DFT results

DFT-r2SCAN gives chalcopyrite cadmium tin phosphide (I4̄2d, No. 122) a lattice thermal conductivity in its best direction at 300 K by the Boltzmann equation in r2SCAN of 17.71 W/(m K) and a rise in the lattice thermal conductivity in r2SCAN at 300 K with one isotope of each element of 4.4 %.
DFT-r2SCAN predicts that AlLu₃O₆ (R3̄, No. 148) has a lattice thermal conductivity in its best direction at 300 K by the Boltzmann equation in r2SCAN of 11.95 W/(m K).
DFT-r2SCAN predicts that SnZnSrSe₄ (Ama2, No. 40) has a lattice thermal conductivity in its best direction at 300 K by the Boltzmann equation in r2SCAN of 1.78 W/(m K).
DFT-r2SCAN gives NaSmS2 (R-3m) a lattice thermal conductivity in its best direction at 300 K by the Boltzmann equation in r2SCAN of 4.49 W/(m K).
DFT-r2SCAN gives SnBeCu₂Te₄ (I4̄2m, No. 121) (temperature: 300) (remark: without scattering by electrons) a lattice thermal conductivity in its best direction at 300 K by the Boltzmann equation in r2SCAN of 11.98 W/(m K), a mean lattice thermal conductivity with one isotope of each element at 300 K by the Boltzmann equation in r2SCAN of 11.67 W/(m K), a lattice thermal conductivity along a at 300 K by the Boltzmann equation in r2SCAN of 11.98 W/(m K), a lattice thermal conductivity along b at 300 K by the Boltzmann equation in r2SCAN of 11.98 W/(m K) and a lattice thermal conductivity along c at 300 K by the Boltzmann equation in r2SCAN of 10.17 W/(m K).
DFT-r2SCAN gives AlGeAs (R3m, No. 160) a lattice thermal conductivity in its best direction at 300 K by the Boltzmann equation in r2SCAN of 53.39 W/(m K).
r2SCAN+rVV10 predicts that MgGa2SnAs4 (I-42m) has a lattice thermal conductivity in its best direction at 300 K by the Boltzmann equation in r2SCAN of 16.33 W/(m K) and a rise in the lattice thermal conductivity in r2SCAN with dispersion forces at 300 K with one isotope of each element of 1.98 %.
r2SCAN+rVV10 gives La₂GeCl₂ (P3̄m1, No. 164) a lattice thermal conductivity in its best direction at 300 K by the Boltzmann equation in r2SCAN of 3.12 W/(m K).
r2SCAN+rVV10 predicts that chalcopyrite zinc tin phosphide (temperature: 300, grain: 1) has a lattice thermal conductivity in its best direction at 300 K by the Boltzmann equation in r2SCAN of 41.21 W/(m K), a mean lattice thermal conductivity with one isotope of each element at 300 K by the Boltzmann equation in r2SCAN of 46.51 W/(m K), a share of the heat-carrying phonons' scattering that is by four-phonon collisions at 300 K by the Boltzmann equation in r2SCAN of 15.7 %, a free path beyond which half of the heat is carried at 300 K by the Boltzmann equation in r2SCAN of 441.4 nm, a lattice thermal conductivity along a at 300 K by the Boltzmann equation in r2SCAN of 39.92 W/(m K) and a lattice thermal conductivity along b at 300 K by the Boltzmann equation in r2SCAN of 39.92 W/(m K). In the lab, it shows a thermal conductivity of 4.2 W/(m K) (polycrystal, 300 K, flash thermal diffusivity).
DFT-r2SCAN gives chalcopyrite silver aluminum sulfide (temperature: 300) a lattice thermal conductivity in its best direction at 300 K by the Boltzmann equation in r2SCAN of 1.15 W/(m K), a mean lattice thermal conductivity with one isotope of each element at 300 K by the Boltzmann equation in r2SCAN of 1.13 W/(m K), a share of the heat-carrying phonons' scattering that is by four-phonon collisions at 300 K by the Boltzmann equation in r2SCAN of 31.6 %, a free path beyond which half of the heat is carried at 300 K by the Boltzmann equation in r2SCAN of 5.4 nm, a lattice thermal conductivity along a at 300 K by the Boltzmann equation in r2SCAN of 1.15 W/(m K) and a lattice thermal conductivity along b at 300 K by the Boltzmann equation in r2SCAN of 1.15 W/(m K).
DFT-r2SCAN predicts that rhombohedral aluminum carbide (R3̄m, No. 166) (temperature: 300, grain: 1) has a lattice thermal conductivity in its best direction at 300 K by the Boltzmann equation in r2SCAN of 28.52 W/(m K), a mean lattice thermal conductivity with one isotope of each element at 300 K by the Boltzmann equation in r2SCAN of 28.48 W/(m K), a share of the heat-carrying phonons' scattering that is by four-phonon collisions at 300 K by the Boltzmann equation in r2SCAN of 4.1 %, a free path beyond which half of the heat is carried at 300 K by the Boltzmann equation in r2SCAN of 54.0 nm, a lattice thermal conductivity along a at 300 K by the Boltzmann equation in r2SCAN of 28.52 W/(m K) and a lattice thermal conductivity along b at 300 K by the Boltzmann equation in r2SCAN of 28.52 W/(m K).
r2SCAN+rVV10 predicts that WTe3O12 (P-1) has a lattice thermal conductivity in its best direction at 300 K by the Boltzmann equation in r2SCAN of 41.52 W/(m K).
r2SCAN+rVV10 predicts that Cd₃HgTe₄ (P4̄3m, No. 215) has a lattice thermal conductivity in its best direction at 300 K by the Boltzmann equation in r2SCAN of 1.25 W/(m K).
DFT-r2SCAN gives MoAl₆O₁₂ (R3̄, No. 148) a lattice thermal conductivity in its best direction at 300 K by the Boltzmann equation in r2SCAN of 6.84 W/(m K).
DFT-r2SCAN predicts that CaAl2O4 (P21/c) (temperature: 300) has a lattice thermal conductivity in its best direction at 300 K by the Boltzmann equation in r2SCAN of 2.92 W/(m K), a share of the heat-carrying phonons' scattering that is by four-phonon collisions at 300 K by the Boltzmann equation in r2SCAN of 11.9 % and a free path beyond which half of the heat is carried at 300 K by the Boltzmann equation in r2SCAN of 16.3 nm.
DFT-r2SCAN predicts that ZnBeO2 (Pna21) (temperature: 300) has a lattice thermal conductivity in its best direction at 300 K by the Boltzmann equation in r2SCAN of 24.19 W/(m K), a mean lattice thermal conductivity with one isotope of each element at 300 K by the Boltzmann equation in r2SCAN of 24.15 W/(m K), a share of the heat-carrying phonons' scattering that is by four-phonon collisions at 300 K by the Boltzmann equation in r2SCAN of 4.0 %, a free path beyond which half of the heat is carried at 300 K by the Boltzmann equation in r2SCAN of 209.0 nm, a lattice thermal conductivity along a at 300 K by the Boltzmann equation in r2SCAN of 20.74 W/(m K) and a lattice thermal conductivity along b at 300 K by the Boltzmann equation in r2SCAN of 24.19 W/(m K).
DFT-r2SCAN predicts that GdScO₃ (gadolinium scandate) (P6₃cm, No. 185) (temperature: 300, grain: 20) (remark: without scattering by spins) has a lattice thermal conductivity in its best direction at 300 K by the Boltzmann equation in r2SCAN of 11.35 W/(m K), a mean lattice thermal conductivity with one isotope of each element at 300 K by the Boltzmann equation in r2SCAN of 11.17 W/(m K), a lattice thermal conductivity along a at 300 K by the Boltzmann equation in r2SCAN of 11.35 W/(m K), a lattice thermal conductivity along b at 300 K by the Boltzmann equation in r2SCAN of 11.35 W/(m K) and a lattice thermal conductivity along c at 300 K by the Boltzmann equation in r2SCAN of 10.22 W/(m K). Experiment gives GdScO3 (Pnma) a thermal conductivity of 3.5 W/(m K) (350 K, 3-omega).
r2SCAN+rVV10 predicts that TaAgCs₂Te₄ (Fddd, No. 70) has a lattice thermal conductivity in its best direction at 300 K by the Boltzmann equation in r2SCAN of 0.68 W/(m K).
r2SCAN+rVV10 predicts that Mg4Te3S (P-4m2) has a lattice thermal conductivity in its best direction at 300 K by the Boltzmann equation in r2SCAN of 8.76 W/(m K).
DFT-r2SCAN predicts that AgZn2InSe4 (I-42m) (temperature: 300) has a lattice thermal conductivity in its best direction at 300 K by the Boltzmann equation in r2SCAN of 2.69 W/(m K), a mean lattice thermal conductivity with one isotope of each element at 300 K by the Boltzmann equation in r2SCAN of 2.60 W/(m K), a share of the heat-carrying phonons' scattering that is by four-phonon collisions at 300 K by the Boltzmann equation in r2SCAN of 23.4 %, a free path beyond which half of the heat is carried at 300 K by the Boltzmann equation in r2SCAN of 57.5 nm, a lattice thermal conductivity along a at 300 K by the Boltzmann equation in r2SCAN of 2.69 W/(m K) and a lattice thermal conductivity along b at 300 K by the Boltzmann equation in r2SCAN of 2.69 W/(m K).
DFT-r2SCAN predicts that Ti₂PbO₆ (P3̄1m, No. 162) (temperature: 300) has a lattice thermal conductivity in its best direction at 300 K by the Boltzmann equation in r2SCAN of 7.16 W/(m K), a mean lattice thermal conductivity with one isotope of each element at 300 K by the Boltzmann equation in r2SCAN of 6.97 W/(m K), a share of the heat-carrying phonons' scattering that is by four-phonon collisions at 300 K by the Boltzmann equation in r2SCAN of 12.2 %, a free path beyond which half of the heat is carried at 300 K by the Boltzmann equation in r2SCAN of 65.6 nm, a lattice thermal conductivity along a at 300 K by the Boltzmann equation in r2SCAN of 7.16 W/(m K) and a lattice thermal conductivity along b at 300 K by the Boltzmann equation in r2SCAN of 7.16 W/(m K).
DFT-r2SCAN predicts that AlInO₃ (P6₃/mmc, No. 194) has a lattice thermal conductivity in its best direction at 300 K by the Boltzmann equation in r2SCAN of 30.03 W/(m K).
DFT-r2SCAN predicts that Cd₂MgO₃ (Cmc2₁, No. 36) has a lattice thermal conductivity in its best direction at 300 K by the Boltzmann equation in r2SCAN of 11.09 W/(m K), a mean lattice thermal conductivity with one isotope of each element at 300 K by the Boltzmann equation in r2SCAN of 8.91 W/(m K), a share of the heat-carrying phonons' scattering that is by four-phonon collisions at 300 K by the Boltzmann equation in r2SCAN of 11.2 %, a free path beyond which half of the heat is carried at 300 K by the Boltzmann equation in r2SCAN of 71.2 nm, a lattice thermal conductivity along a at 300 K by the Boltzmann equation in r2SCAN of 6.68 W/(m K) and a lattice thermal conductivity along b at 300 K by the Boltzmann equation in r2SCAN of 8.25 W/(m K).
DFT-r2SCAN gives Be₂CdSe₃ (Cc, No. 9) a lattice thermal conductivity in its best direction at 300 K by the Boltzmann equation in r2SCAN of 8.71 W/(m K).
DFT-r2SCAN gives Zn₂SrO₃ (Immm, No. 71) a lattice thermal conductivity in its best direction at 300 K by the Boltzmann equation in r2SCAN of 4.95 W/(m K).
r2SCAN+rVV10 gives La3InS6 (R-3) a lattice thermal conductivity in its best direction at 300 K by the Boltzmann equation in r2SCAN of 2.72 W/(m K).
r2SCAN+rVV10 predicts that SnCa₃Se₄ (R3̄m, No. 166) (temperature: 300) has a lattice thermal conductivity in its best direction at 300 K by the Boltzmann equation in r2SCAN of 2.25 W/(m K), a mean lattice thermal conductivity with one isotope of each element at 300 K by the Boltzmann equation in r2SCAN of 2.17 W/(m K), a share of the heat-carrying phonons' scattering that is by four-phonon collisions at 300 K by the Boltzmann equation in r2SCAN of 16.8 %, a free path beyond which half of the heat is carried at 300 K by the Boltzmann equation in r2SCAN of 8.3 nm, a lattice thermal conductivity along a at 300 K by the Boltzmann equation in r2SCAN of 2.25 W/(m K) and a lattice thermal conductivity along b at 300 K by the Boltzmann equation in r2SCAN of 2.25 W/(m K).
r2SCAN+rVV10 predicts that chalcopyrite CdSiAs2 (I-42d) has a lattice thermal conductivity in its best direction at 300 K by the Boltzmann equation in r2SCAN of 7.86 W/(m K) and a rise in the lattice thermal conductivity in r2SCAN with dispersion forces at 300 K with one isotope of each element of 1.5 %.
r2SCAN+rVV10 gives CuZn2AlTe4 (I-42m) a lattice thermal conductivity in its best direction at 300 K by the Boltzmann equation in r2SCAN of 12.64 W/(m K) and a rise in the lattice thermal conductivity in r2SCAN with dispersion forces at 300 K with one isotope of each element of 2.74 %.
DFT-r2SCAN predicts that Sc2SiO5 (P-1) (temperature: 300) has a lattice thermal conductivity in its best direction at 300 K by the Boltzmann equation in r2SCAN of 7.76 W/(m K), a mean lattice thermal conductivity with one isotope of each element at 300 K by the Boltzmann equation in r2SCAN of 6.52 W/(m K), a share of the heat-carrying phonons' scattering that is by four-phonon collisions at 300 K by the Boltzmann equation in r2SCAN of 3.4 %, a free path beyond which half of the heat is carried at 300 K by the Boltzmann equation in r2SCAN of 54.5 nm, a lattice thermal conductivity along a at 300 K by the Boltzmann equation in r2SCAN of 5.83 W/(m K) and a lattice thermal conductivity along b at 300 K by the Boltzmann equation in r2SCAN of 6.50 W/(m K). Experimentally, Sc2SiO5 (C2/c) has a thermal conductivity of 2.41 W/(m K) (polycrystal, 295 K, hot disk).
DFT-r2SCAN gives AlMg₂AsN₄ (Pmn2₁, No. 31) a lattice thermal conductivity in its best direction at 300 K by the Boltzmann equation in r2SCAN of 76.98 W/(m K).
r2SCAN+rVV10 predicts that Sn₂BeCaAs₄ (I4̄, No. 82) has a lattice thermal conductivity in its best direction at 300 K by the Boltzmann equation in r2SCAN of 2.21 W/(m K).